Stillinger-Weber (force field) predicts that zinc-blende ZnS (F-43m, No. 216) has a bulk modulus of 79 GPa. As measured, ZnS (F-43m) has a bulk modulus of 76.5 GPa (sphalerite, isothermal). PET-MAD-S 1.6 (machine-learned potential) predicts that As1 B1 In2 N2 (Imm2, No. 44) has a bulk modulus of 122 GPa. DFT (PBE) gives hexagonal CdTe (P6_3mc, No. 186) a bulk modulus of 35 GPa. When CdTe (F-43m) is measured, the bulk modulus is 43.7 GPa. DFT (PBEsol) predicts that Lu2Zr2O7 pyrochlore has a bulk modulus of 182 GPa.